With r2SCAN+D3(BJ), we obtain for dolomite CaMgC2O6 a cell volume per atom of 11 A^3/atom. Measurements on it find a volume of 10.69 Å³/atom (diffraction).
With DFT-r2SCAN, we obtain for rhombohedral Al4 Cd1 P4 Te1 (space group R3m, No. 160) an electron effective mass of 0.35 m₀.
Calculations on Ti3VSi2N2 (space group P-3m1) (on the lattice of Ti3VAl2N2) with DFT-HSE06 yield a theoretical Eg of 0.0 eV.
Calculations on CdScAu (space group P-62m) with DFT-HSE06 yield an E_f of -0.6 eV/atom.
Calculations on triclinic C16H16N2S4 (space group P-1, No. 2) with r2SCAN+D3(BJ)+SOC yield a theoretical Eg of 2.1 eV.
With PET-MAD-S 1.6 (machine-learned potential), we obtain for Sc2Ag2Cu2CdIn (space group P-4m2) a minimum optical phonon frequency ω_min at the Γ point (imaginary modes negative) of 15.23 cm-1.
Calculations on orthorhombic Cu2 Ge1 S1 Se2 (space group Cmc2_1, No. 36) with PET-MAD-S 1.6 (machine-learned potential) yield a Voigt–Reuss–Hill shear modulus of 27.48 GPa, a VRH Young's modulus of 72.44 GPa, an isotropic Poisson ratio (VRH) of 0.318, a polycrystalline longitudinal sound velocity of 4.417 km s⁻¹, a speed of sound (shear waves, polycrystal) of 2.282 km s⁻¹ and an elastic Debye temperature θD of 278.2 K.
With DFT-PBEsol, we obtain for tetragonal In1 Mg4 Ni3 (space group P4/mmm, No. 123) (cell parameters taken from Mg4Pd3In) an electronic density of states near the Fermi level (within about 0.2 eV) of 0.531 states/eV per atom.
Calculations on monoclinic Hg2 P3 Sb1 Sn2 (space group C2, No. 5) with EV93 yield a theoretical Eg of 0.0 eV.
With DFT-PBEsol, we obtain for MgHg2SSe2 (space group Cmc21) a speed of sound (shear waves, polycrystal) of 1.513 km s⁻¹ and an elastic Debye temperature θD of 169.9 K.
With rVV10, we obtain for triclinic C16H10CdN4O2 (space group P-1, No. 2) a cell volume per atom of 10 A^3/atom.
Calculations on hexagonal As1 C2 Mn4 Ni1 (space group P-6m2, No. 187) with DFT-r2SCAN yield an electronic density of states near the Fermi level (within about 0.2 eV) of 0.549 states/eV per atom, a spin polarization near the Fermi level of -35.22 % and a maximum atom-resolved spin moment of 2.896 Bohr magnetons.
Calculations on monoclinic barium bismuth oxide (space group C2/m, No. 12) with MACE-MPA-0 (machine-learned potential) yield a cell volume per atom of 17 A^3/atom. In experiments on it, the volume is 16.35 Å³/atom (diffraction).
Calculations on hexagonal F6 Mg2 Sn1 (space group P-62m, No. 189) (-0.5% uniaxial strain parallel to [0001]) with DFT-PBEsol yield an ε(0) of 13.
With DFT-r2SCAN, we obtain for cubic calcium boride (CaB6) (space group Pm-3m, No. 221) an E_f of -0.5 eV/atom. Experiment gives it a formation enthalpy of -28.6 kcal/mol, or -0.177 eV/atom (298 K).
Calculations on YAlSi2 (space group P-3m1) with PBEsol+U yield a cell volume per atom of 19 A^3/atom.
With HSE06+D3, we obtain for monoclinic C14H12F4I2N2 (space group P2_1/c, No. 14) (remark: doubtful: two programs disagree under rVV10) a c-axis length of 13.58 Å. Measurements on it find a = 11.057, b = 5.703, c = 14.014 Å (123 K, X-ray diffraction, on the paper's own axes).
With DFT-HSE06, we obtain for orthorhombic As1 Be1 P1 (space group Pna2_1, No. 33) a theoretical minimum direct band gap of 2.365 eV and a harmonic average of the effective mass of holes over crystal directions of 0.545 m₀.
With r2SCAN+D3(BJ)-ATM, we obtain for orthorhombic Ag1 I4 Li3 (space group Pmm2, No. 25) (remark: doubtful: it includes the strain energy of another functional's geometry) a relative energy vs. I-42m ordering of 0.259 meV/atom.
With MS1, we obtain for B1 indium(III) arsenide (under 1 GPa pressure) a cell volume per atom of 23 A^3/atom. Measurements on InAs (F-43m) at ambient pressure find a volume of 27.79 Å³/atom (diffraction).
With EAM (force field), we obtain for orthorhombic Co1 Ni1 Pd1 (space group Imm2, No. 44) (+1.6% (001) biaxial strain) an E_strain of 4.547 meV/atom and an average in-plane normal stress (+ tensile, − compressive) of 3.603 GPa.
Calculations on orthorhombic As1 Ga4 P1 Sb2 (space group Amm2, No. 38) (under 1.5 GPa pressure) with r2SCAN+rVV10 yield a median optical excitation energy of 3.855 eV.
Calculations on Mg2OsGa3 (space group R-3m) with DFT-HSE06 yield an electronic density of states near the Fermi level (within about 0.4 eV) of 0.308 states/eV per atom.
Calculations on Au6Sn5 (space group C2/m) with DFT-HSE06 yield a theoretical Eg of 0.0 eV.